| formula | symmetry | system | method | remark | result | observed |
|---|---|---|---|---|---|---|
| Al3GaP4 | #9 | - | DFT (PBEsol) | doubtful | electron effective mass 0.33 mₑ | - |
| ScTaO4 (scandium orthotantalate) | #88 | [110]–[001] shear strain: +1.12% | DFT (r2SCAN) | - | hole effective mass (harmonic mean over directions) 1.762 mₑ; total energy per atom referenced to zero strain 0.069 meV/atom; shear stress σs 0.143 GPa | - |
| wurtzite zinc(II) sulfide | - | -2.4% biaxial (0001) strain at constant perpendicular cell length | DFT (PBEsol) | without LO-TO splitting | highest optical phonon frequency at Γ 357 cm-1 | unstrained ZnS (F-43m): highest zone-centre phonon 278 cm⁻¹ (at 16 K, by Raman scattering) |
| WSTe | #160 | [0001]–[1-100] shear strain: +0.75% | PBE+D3(BJ) | - | total energy per atom referenced to zero strain 0.108 meV/atom; shear stress σs 0.233 GPa | - |
| In2ClBr | - | 2D sheet, +1% in-plane biaxial strain | DFT (r2SCAN) | - | computed bandgap 2.82 eV | - |
| NbTaSSe3 | #156 | -1.5% (0001) biaxial strain | PBE+D3(BJ) | - | ε⊥ (normal to the (0001) plane) 0.770 % | - |
| C11b molybdenum digermanide | - | - | DFT (LDA) | - | electronic density of states near the Fermi level (within about 0.2 eV) 0.278 states/eV per atom; ⟨vF⟩ 3.926 10⁵ m/s | - |
| Rb | Im-3m | - | DFT (PBEsol) | - | elastic stiffness constant C44 2.02 GPa; Poisson's ratio (Hill) 0.358 | C44 1.71 GPa (cubic, single crystal, 170 K), Poisson's ratio 0.292 (bcc) |